Simulation summary

Calculations on tetragonal tungstic oxide (P4/nmm) ((001)-plane biaxial strain: -1.6%) with WC (remark: without LO-TO splitting) yield a highest Γ-point phonon frequency of 1101 cm^-1. Calculations on Fe₂PtNi₅ (Pmmm) ((001)-plane biaxial strain: -3%) with GGA-PBEsol yield a net magnetic moment μ of 1.17 μ_B/atom. As measured, Te (P3221) has a volume of 34.00 Å³/atom (diffraction). With GGA-PBEsol, we obtain for t-tellurium a cell volume per atom of 32.0 Å³/atom. With r²SCAN, we obtain for Au₃Ag₂In₂Sn₃ (Pm) a cell volume per atom of 22.7 Å³/atom. With GGA-PBEsol, we obtain for MoCo₂Al (P4/mmm) (lattice parameters set to TiCo₂Al values) a density of electronic states g(E) within roughly 0.2 eV on either side of the Fermi level of 0.821 states/eV per atom, a ⟨vF⟩ of 2.361 10⁵ m/s, a degree of spin polarisation around EF of 51.49 %, an elastic stiffness c11 of 430.9 GPa, an elastic stiffness c12 of 127.3 GPa and an elastic stiffness c13 of 233.8 GPa. With GGA-PBEsol, we obtain for Re₂Co₄TlGa (R3̄m) (lattice parameters set to Mn₂Co₄TlGa values) a theoretical band gap of 0.00 eV. Calculations on GaAl3Sb4 (Cc) with r²SCAN yield a theoretical density of 4.503 g/cm³, an avg. NN distance rNN of 2.668 Å, a lattice parameter a of 15.12 Å, a b lattice parameter of 8.730 Å, a unit-cell parameter c of 7.559 Å and a lattice angle β of the conventional cell of 109.5 deg. Calculations on TiNbN₂ (P321) with MACE-MPA-0 (machine-learned potential) yield a softest optical mode frequency at q = 0 (negative if unstable) of 145.4 cm^-1. Calculations on Ir3Al4 (C2/m) (on the lattice of Ni3Al4) with GGA-PBE (remark: doubtful: a control may not isolate what it is meant to, or may not be quite as described) yield an avg. NN distance rNN of 2.432 Å and a d_avg (Ir site to first-shell neighbours) of 2.629 Å. With DFT-LDA, we obtain for CdSnSb₂ (R3m) (uniaxial strain ∥ [11̄00]: +0.75%) a density of electronic states g(E) within roughly 0.2 eV on either side of the Fermi level of 0.212 states/eV per atom, a ⟨vF⟩ of 4.720 10⁵ m/s, an E_strained − E_unstrained of 0.243 meV/atom and an axial stress under uniaxial loading (tensile positive) of 0.287 GPa. With GGA-PBE, we obtain for pyrite-type CdSe₂ a theoretical band gap of 0.62 eV. With GGA-PBEsol, we obtain for YCrGe3 (P63/mmc) (spins ferromagnetic) a net magnetic moment μ of 0.26 μ_B/atom. With PET-MAD-S 1.6+D3(BJ) (machine-learned potential), we obtain for ordered PbHf₀.₅Ti₀.₅O₃ (Pmm2) (+2.4% (001) biaxial strain, out-of-plane dimension fixed) an E_strained − E_unstrained of 15.88 meV/atom and a mean in-plane stress (negative in compression) of 7.439 GPa. Calculations on CaPdCoP₂ (I4̄m2) with optB88-vdW yield a density of electronic states g(E) within roughly 0.4 eV on either side of the Fermi level of 0.563 states/eV per atom and a highest spin moment of any atom of 1.004 μ_B. With HSE06@PBE, we obtain for Ga₆Al₂NP₇ (Pm) ((100)-plane biaxial strain: -0.8%) a theoretical lowest direct bandgap of 1.442 eV. Calculations on CdZrNi₂In (Cmmm) (uniaxial strain ∥ [001]: +0.5%) with MACE-MPA-0 (machine-learned potential) (remark: doubtful: it relaxed to a cell whose proportions differ from the given one's by over 8%) yield a cell volume per atom of 17.5 Å³/atom.